Simulation summary

W₃Mo₂ intermetallic (I4/mmm) by GGA-PBEsol -> V/N 15.5 Å³/atom
tiemannite (mercuric selenide) by GGA-PBEsol -> V/N 29.0 Å³/atom; vs observed: volume 28.15 Å³/atom (diffraction)
rubidium sodium indium fluoride Rb₂NaInF₆ (Fm3̄m) by GGA-PBEsol -> V/N 16.3 Å³/atom
fluorite-type titanium dihydride by PET-MAD-S 1.6 (machine-learned potential) -> V/N 7.2 Å³/atom; vs observed: volume 7.25 Å³/atom (diffraction)